DFT results

anatase HfO2 [I41/amd], -1% biaxial strain in the (001) plane by MACE-MPA-0+D3(BJ) (machine-learned potential) → min. optical phonon freq. at Γ (imag. as negative) 101.9 cm⁻¹
Ge3N4 [P31c], -0.8% biaxial strain in the (0001) plane by DFT-PBEsol → min. optical phonon freq. at Γ (imag. as negative) 110.4 cm⁻¹, ⟨ε_∞⟩ 5.154, long-wavelength refractive index n_∞ averaged over polarisation directions 2.270, linear birefringence (e-ray index minus o-ray index) 0.006; vs measured: unstrained Ge3N4 (Fd-3m): refractive index 2.4 (Brillouin scattering combined with laser ultrasonics)
alpha-tin monoxide, +2% biaxial strain in the (001) plane, other dimensions held by rVV10 → min. optical phonon freq. at Γ (imag. as negative) 101.9 cm⁻¹
BaGaGeH [P3m1] by DFT-PBE → min. optical phonon freq. at Γ (imag. as negative) 95.17 cm⁻¹
L12 PtNi3, on the lattice of PtCu3 by SevenNet-0 (machine-learned potential) → min. optical phonon freq. at Γ (imag. as negative) 107.3 cm⁻¹
MgCdS2 [P3m1] by DFT (LDA) → min. optical phonon freq. at Γ (imag. as negative) 60.69 cm⁻¹
TaMo5N6 [P3m1] by MACE-MPA-0 (machine-learned potential) → min. optical phonon freq. at Γ (imag. as negative) 25.39 cm⁻¹
silver copper sulfide [Cmcm], -3.6% biaxial strain in the (010) plane by DFT-PBE → min. optical phonon freq. at Γ (imag. as negative) 37.47 cm⁻¹
ordered Mg0.5Cd0.5Te [P3m1], +0.75% biaxial strain in the (0001) plane by DFT-PBEsol → min. optical phonon freq. at Γ (imag. as negative) 31.37 cm⁻¹
TiYAl2O6 [I-42m] by SevenNet-l3i5 (machine-learned potential) → min. optical phonon freq. at Γ (imag. as negative) -262.1 cm⁻¹
ordered InP0.25As0.75 [Cmm2], +3.6% biaxial strain in the (100) plane by DFT-PBE → min. optical phonon freq. at Γ (imag. as negative) 50.60 cm⁻¹
AlB2-type YB2 [P6/mmm], +1% biaxial strain in the (0001) plane by DFT-r2SCAN → min. optical phonon freq. at Γ (imag. as negative) 349.7 cm⁻¹
NbRuCo [Imma] by DFT-PBEsol → min. optical phonon freq. at Γ (imag. as negative) -120.1 cm⁻¹
ordered AlP0.25As0.25Sb0.5 [Cm], +1% biaxial strain in the (100) plane by MACE-MPA-0+D3(BJ) (machine-learned potential) → min. optical phonon freq. at Γ (imag. as negative) 63.83 cm⁻¹
ordered SnS0.5Se0.5 [Pmm2], -1% uniaxial strain along [010] by DFT-PBEsol → min. optical phonon freq. at Γ (imag. as negative) -36.01 cm⁻¹
lithium bromide, two-dimensional structure by LAK (remark: doubtful) → min. optical phonon freq. at Γ (imag. as negative) 101.0 cm⁻¹